According to DFT-LDA, tetragonal In$_4$LiY$_5$ (P4/mmm) (at 4 GPa) has a density of states within about 0.2 eV of the Fermi level of 0.675 states/eV per atom. According to DFT (PBEsol), CoFe (C2/m) has a density of states within about 0.2 eV of the Fermi level of 1.764 states/eV per atom, a mean Fermi velocity of 2.281 10⁵ m/s, a spin polarisation near the Fermi level of 19.96 % and a largest spin moment on one atom of 0.397 μB. When CoFe (Pm-3m) is measured, the ordered moment is 2.9 μB (for Fe). According to hybrid DFT (HSE06), trigonal W$_5$Ti$_4$ (P-3m1) (+1% biaxial strain in the (10-10) plane) has a density of states within about 0.2 eV of the Fermi level of 0.918 states/eV per atom, an energy relative to the unstrained cell of 2.863 meV/atom and a mean in-plane stress, positive in tension of 2.908 GPa. At the DFT (r2SCAN) level, SrZn2Sb2 (P-3m1) shows a density of states within about 0.2 eV of the Fermi level of 0.022 states/eV per atom. At the vdW-DF level, orthorhombic Rh$_3$V$_2$ (Immm) shows a density of states within about 0.2 eV of the Fermi level of 1.074 states/eV per atom. At the DFT (PBEsol) level, β-MnO$_2$ (P4$_2$/mnm) (+1.5% biaxial strain in the (001) plane, other dimensions held) shows a density of states within about 0.2 eV of the Fermi level of 0.246 states/eV per atom, a largest spin moment on one atom of 2.169 μB, an energy relative to the unstrained cell of 6.803 meV/atom and a mean in-plane stress, positive in tension of 7.777 GPa. As measured, unstrained MnO2 (rutile, P42/mnm) has an ordered moment of 2.34 μB (for Mn, neutron scattering). At the mBEEF level, orthorhombic PtMo (Pmma) shows a density of states within about 0.2 eV of the Fermi level of 0.620 states/eV per atom and a mean Fermi velocity of 4.122 10⁵ m/s. At the DFT (r2SCAN) level, rhombohedral ZnFeGe$_2$O$_6$ (R3) shows a density of states within about 0.2 eV of the Fermi level of 0.494 states/eV per atom, a spin polarisation near the Fermi level of -99.21 % and a largest spin moment on one atom of 3.648 μB.